Computed values

PET-OMat-S (machine-learned potential) run on V2In (I4/mmm, #139), -1.5% uniaxial strain along [001] finished: V/N = 16 Å³ per atom
r2SCAN+D4 run on ZnGa2SiAsP3 (Cm, #8) finished: V/N = 20 Å³ per atom
DFT-HSE06 run on Sr3As2 (P-3m1, #164) (remark: doubtful: it relaxed to a cell whose proportions differ from the given one's by over 8%) finished: V/N = 34 Å³ per atom
rev-vdW-DF2 run on RuSn (Pm-3m, #221) finished: V/N = 17 Å³ per atom
DFT-PBEsol run on rock-salt GaTe (Fm-3m), +1.5% biaxial strain in the (001) plane finished: V/N = 25 Å³ per atom; vs measured: unstrained GaTe (C2/m): volume = 29.94 Å³/atom (diffraction)
r2SCAN+D3(BJ)-ATM run on BaSrPBr (R3m, #160) finished: V/N = 34 Å³ per atom
MS0 run on LiCdSb (F-43m) finished: V/N = 24 Å³ per atom
DFT-r2SCAN run on LaBi2O4Br (P4/mmm, #123), -1.6% uniaxial strain along [100] finished: V/N = 18 Å³ per atom
HISS run on In3Al2P3Sb2 (R3m) finished: V/N = 27 Å³ per atom
DFT-r2SCAN run on SrAl4 (I4/mmm, #139) finished: V/N = 22 Å³ per atom
DFT-PBEsol run on PbGe4 (R3m) finished: V/N = 26 Å³ per atom
DFT-PBEsol run on Cd4SSe2Te (Pmm2) finished: V/N = 29 Å³ per atom
DFT-HSE06 run on ZnInAsTe (R3m, #160) finished: V/N = 29 Å³ per atom
PET-MAD-S 1.6 (machine-learned potential) run on BiTeF (P63mc), +1% biaxial strain in the (0001) plane finished: V/N = 28 Å³ per atom
MACE-MPA-0 (machine-learned potential) run on RuCoGaGe (F-43m, #216) finished: V/N = 13 Å³ per atom
rVV10 run on TiNbSe4 (P2/m, #10) finished: V/N = 23 Å³ per atom
vdW-DF3-opt2 run on SiC (Cmmm, #65) finished: V/N = 15 Å³ per atom; vs measured: SiC (R3m): volume = 10.36 Å³/atom (diffraction)
BEEF-vdW run on Fr2PBr5 (I4mm) finished: V/N = 45 Å³ per atom
DFT-PBEsol run on ZrSe (P6_3mc, #186) finished: V/N = 23 Å³ per atom
OFR2 run on AuCuHgSnS4 (I-4, #82) finished: V/N = 22 Å³ per atom
HSEsol run on YCo3B2 (P6/mmm, #191), at 10 GPa finished: V/N = 10 Å³ per atom; vs measured: YCo3B2 (P6/mmm) at ambient pressure: volume = 11.11 Å³/atom (diffraction)
PET-OMat-S (machine-learned potential) run on Lu2RuNi3 (R-3m, #166) finished: V/N = 15 Å³ per atom
DFT-HSE06 run on Au3Al (Immm, #71) finished: V/N = 17 Å³ per atom
DFT-HSE06 run on infinite-layer CaFeO2 (P4/mmm, #123) finished: V/N = 13 Å³ per atom; vs measured: volume = 12.69 Å³/atom (diffraction)